DFT results

Formula  Space group  Functional  Remark  Energy of formation [eV per atom]  experiment
TiCuAl2  P4/mmm  r²SCAN  -  -0.4  -
Ge2 Si2 V1 W1  P4/mmm, tetragonal  PBEsol  -  -0.3  -
Cd2 Mg1 S2 Se1  I-4m2, tetragonal  PET-MAD-S 1.6 (machine-learned potential)  -  -1.1  -
zirconium hafnium niobium nitride ZrHfNb2N4  P-6m2, hexagonal  PBEsol  -  -1.6  -
WSiC2  P-4m2  revPBE  doubtful: it includes the strain energy of another functional's geometry  0.3  -
ordered In0.5Sc0.5N  P-4m2, tetragonal  PBE  -  -0.7  -
lithium yttrium selenide LiYSe2  R-3m, rhombohedral  PBEsol  -  -1.7  -
titanium tungsten molybdenum carbide TiWMoC2  R3m, rhombohedral  optB88-vdW  doubtful: it includes the strain energy of another functional's geometry  -0.3  -
K4Cl3F  Pm-3m  PBEsol  -  -2.1  -
B2 HfRu  Pm-3m  PBEsol+SOC  -  -0.8  formation enthalpy -183.6 kJ/mol (calorimetry)
MgZnAl4O8  F-43m  LAK  doubtful: it includes the strain energy of another functional's geometry  -3.1  -
Li8ICl7  Fm-3m  r²SCAN  -  -2.0  -